DFT-r2SCAN predicts that delafossite AgScO2 (R-3m) has a volume of 13.8 Å³ per atom.

DFT-r2SCAN predicts that ScTiBe10 (P6/mmm, no. 191) has a density of 2.56 g/cm³, an energy above competing phases of 5 meV/atom, a cohesive energy of 4.10 eV/atom and a states at Fermi level of 0.26 per eV per atom.

AMSET in r²SCAN with spin-orbit coupling gives Al2GeO5 (Cmcm, no. 63) (temperature: 300, carriers: holes, doping: 19) a mobility of holes at 300 K by AMSET of 10 cm²/(V s), a Seebeck coefficient with 10¹⁹ holes per cm³ at 300 K by AMSET of 451 μV/K and a peak power factor with holes at 300 K by AMSET of 21.3 μW/(cm K²).

DFT-r2SCAN gives Sr2AlRhO6 (100) (Fm-3m, no. 225) a surface energy of 1.37 J/m².

r²SCAN, at 300 K with vibrations predicts that LiPN2 (I-42d, no. 122) has a volume at 300 K with vibrations by r2SCAN of 9.43 Å³ per atom. In experiments on LiPN2 (I-42d), the volume is 9.31 Å³/atom (diffraction).

DFT-HSE06 gives CaIr2P2 (P3221, no. 154) a calculated band gap of 0.72 eV.

DFT-PBEsol predicts that V2CrFe (Fm-3m, no. 225) has a volume of 11.6 Å³ per atom.

r²SCAN+rVV10 gives PbPoO3 (R3c, no. 161) a density of 9.62 g/cm³, an energy above competing phases of 31 meV/atom and a cohesive energy of 3.99 eV/atom.

DFT-r2SCAN gives YRh4B4 (P42/n, no. 86) a density of 8.11 g/cm³, an energy above competing phases of 6 meV/atom, a cohesive energy of 6.28 eV/atom and a states at Fermi level of 0.24 per eV per atom.

DFT-r2SCAN predicts that Mg2AsI6Br (101) (P-1, no. 2) has a surface energy of 0.11 J/m².

DFT (LDA) predicts that CaSn3 (Pm-3m, no. 221) has a shear modulus of 29 GPa and a Young's modulus of 74 GPa.

r²SCAN+rVV10 predicts that Ag3CuI4 (P-43m) has a bulk modulus of 35 GPa.